Simulation summary

Li2Sn2C3 (space group R3m), +1.6% biaxial strain in the (0001) plane | PW91 | N(E) within ~0.2 eV of E$_{F}$: 0.348 states/eV per atom
ordered Si$_{0.5}$Sn$_{0.5}$ (space group P6$_{3}$mc, no. 186), uniaxial strain ε = -1% along [1$\bar{1}$00] | GFN1-xTB (tight binding) | ΔE vs. the undeformed cell: 0.485 meV per atom | uniaxial stress (tension positive): -0.595 GPa
Ga2PAs (space group P3m1) | GW (G0W0 from LDA) | calculated energy gap: 1.27 eV [expt.: Ga2PAs (alloy, F-43m): band gap = 2.0 eV (300 K)]
PbCaHfZrO$_{6}$ (space group F$\bar{4}$3m, no. 216) | r2SCAN | formation energy: -3.14 eV atom⁻¹
Ga$_{2}$AlP$_{3}$ (space group P3m1, no. 156) | LDA | average volume per atom: 20.1 Å³/atom
1T-SnSe$_{2}$ (space group P$\bar{3}$m1, no. 164) | PBE+D3(BJ) | G$_{H}$: 19.68 GPa | Hill-averaged Young's modulus: 49.62 GPa | stiffness matrix element C11: 102.6 GPa | stiffness matrix element C12: 28.36 GPa | stiffness matrix element C13: 18.12 GPa
YAlGa$_{2}$N$_{4}$ (space group I$\bar{4}$, no. 82), uniaxially strained by +1.6% along [001], zero transverse strain | HSE06@PBE | calculated smallest valence-to-conduction band gap at the same k-point: 3.602 eV
CuTe$_{2}$I, 2D slab | LAK | calculated energy gap: 1.16 eV
AgCuAuSn (space group F$\bar{4}$3m, no. 216) | WC | average volume per atom: 17.1 Å³/atom
Ga$_{6}$P$_{3}$As$_{2}$Sb (space group P1, no. 1) | PBEsol (remark: doubtful: it relaxed to a cell whose proportions differ from the given one's by over 8%) | electron band mass: 0.06 m0
ordered Cd$_{0.5}$Zn$_{0.5}$Te (space group P3m1, no. 156), (0001)-plane biaxial strain: +1.6% | PBE | direction-averaged hole mass m$_{h}$ (harmonic mean): 0.166 m0 | ΔE vs. the undeformed cell: 3.416 meV per atom | mean biaxial stress (tension positive): 1.091 GPa
BiGaO$_{3}$ (space group P6$_{3}$/mmc, no. 194) | PBE | K$_{0}$: 141 GPa